Computed values

Q: What does vdW-DF-cx give for the (110) surface of Hf2FePtSb2 (I-42d) (4.4 Å film)?
A: The EA is 3.72 eV.

Task: estimate the DFT (PBEsol) result for CoCuRu (P-3m1) (remark: without LO-TO splitting).
Answer: maximum zone-center phonon frequency (no LO-TO splitting) 273 cm⁻¹

Q: What does PET-OMat-S (machine-learned potential) give for a (100)-oriented surface of Pd2YZn4 (P42/mnm) (3.7 Å film)?
A: The surface energy γ is 1.16 J m⁻².

Q: What does DFT (r2SCAN) give for Sc replacing La in FeLa (R-3m) (1 in 14)?
A: The density of states N(E) averaged over approximately EF ± 0.4 eV is 1.046 states/eV per atom, the spin polarisation of the electronic states near the Fermi level is -34.12 %, the cell spin magnetic moment is 25.68 μ_B and the largest local magnetic moment (spin contribution) is 2.660 μ_B.

Task: estimate the DFT (PBEsol) result for a neutral Mo vacancy defect (site 5 of 6) in Al4Mo11Nb (Amm2) (32-atom cell).
Answer: density of states N(E) averaged over approximately EF ± 0.4 eV 0.577 states/eV per atom

Q: What does HSE12s give for B2 PdCu (Pm-3m)?
A: The theoretical band gap is 0.00 eV.
As measured, PdCu (Pm-3m) has a band gap of 0 eV (metallic, no gap).

Q: What does r2SCAN+rVV10 give for Mn2S6Sn (C2/m)?
A: The theoretical largest energy gap near the Fermi level is 0.515 eV and the theoretical energy separation between the highest filled and lowest empty states is 0.515 eV.

Task: estimate the DFT (r2SCAN) result for a neutral Th-on-Ba antisite in BaO8P2Th (C2/c) (48-atom cell, from the pure elements).
Answer: E_form 5.14 eV

Task: estimate the DFT (r2SCAN) result for S replacing C (site 1 of 4) in disilicon carbide (Cm) (1 in 12).
Answer: a-axis length 14.64 angstrom, unit-cell parameter b 3.433 angstrom, lattice parameter c 7.238 angstrom, average distance from the dopant site to its 2 nearest neighbors 1.788 angstrom and volume change per atom 3.459 %

Q: What does hybrid DFT (HSE06) give for a (010)-oriented surface of CrN3Zr2 (Immm) (4.5 Å film)?
A: The density of states N(E) averaged over approximately EF ± 0.2 eV is 0.190 states/eV per atom, the spin polarisation of the electronic states near the Fermi level is -31.83 % and the largest local magnetic moment (spin contribution) is 2.996 μ_B.

Q: What does DFT (r2SCAN) give for the (010) surface of Mg2Zn3S4Se (Cm) (3.9 Å film)?
A: The surface energy γ is 0.47 J m⁻².

Task: estimate the SOGGA result for CoCrLa2O6 (R-3).
Answer: largest local magnetic moment (spin contribution) 2.487 μ_B

Q: What does DFT (PBEsol) give for CoFe3Ni3Pd (Pmm2)?
A: The volume is 11.3 A^3/atom.

Q: What does HSE06+D3 give for a two-dimensional crystal of C3NH5Br (P-1) (1 layer)?
A: The E_vac − E_VBM is 7.63 eV.

Q: What does PET-OMat-S (machine-learned potential) give for a (100)-oriented surface of BiSbSrZn (I4/mmm) (4.5 Å film)?
A: The surface energy γ is 0.40 J m⁻².

Task: estimate the SOGGA11 result for Na at a substitutional site in tungsten (1 in 32).
Answer: density of states N(E) averaged over approximately EF ± 0.4 eV 0.449 states/eV per atom

Q: What does DFT (r2SCAN) give for a neutral Ga vacancy defect (site 4 of 6) in AsGa3NP (P3m1) (36-atom cell) (remark: doubtful)?
A: The cell spin magnetic moment is 1 μ_B.

Q: What does DFT (r2SCAN) give for a neutral O vacancy defect (next to 1 Ca and 1 Sn) in Ba4CaO12Sn3 (Im-3m) (40-atom cell, from the pure elements)?
A: The E_form is -0.15 eV.

Q: What does hybrid DFT (HSE06) give for I replacing Se (next to 1 Ag and 3 Cr) in AgCr4Se8Zn (I-4m2) (1 in 16)?
A: The density of states N(E) averaged over approximately EF ± 0.4 eV is 0.180 states/eV per atom, the spin polarisation of the electronic states near the Fermi level is 47.12 %, the cell spin magnetic moment is 23.09 μ_B and the largest local magnetic moment (spin contribution) is 3.154 μ_B.

Task: estimate the hybrid DFT (HSE06) result for a slab cut parallel to the (10-10) plane of Cu6La2Sr (about 13 Å thick ({11-20} on the underlying hexagonal axes), with Ag for the outermost Cu).
Answer: density of states N(E) averaged over approximately EF ± 0.2 eV 0.601 states/eV per atom

Task: estimate the PET-OMat-S (machine-learned potential) result for Au replacing Sb in Sb2Se2Te (R-3m) (1 in 26) (remark: doubtful: it includes the strain energy of another functional's geometry).
Answer: substitutional energy 1.00 eV

Task: estimate the MACE-MPA-0 (machine-learned potential) result for a (001)-oriented surface of MnP-type nickel monosilicide (Pnma) (5.5 Å film).
Answer: surface energy γ 1.81 J m⁻²

Q: What does DFT (PBEsol) give for Co2P2Zr (P-3m1)?
A: The heat of formation is -1.04 eV/atom.

Task: estimate the DFT (PBEsol) result for a (100)-oriented surface of Au3Lu (Pmmn) (4.9 Å film).
Answer: work function φ 4.46 eV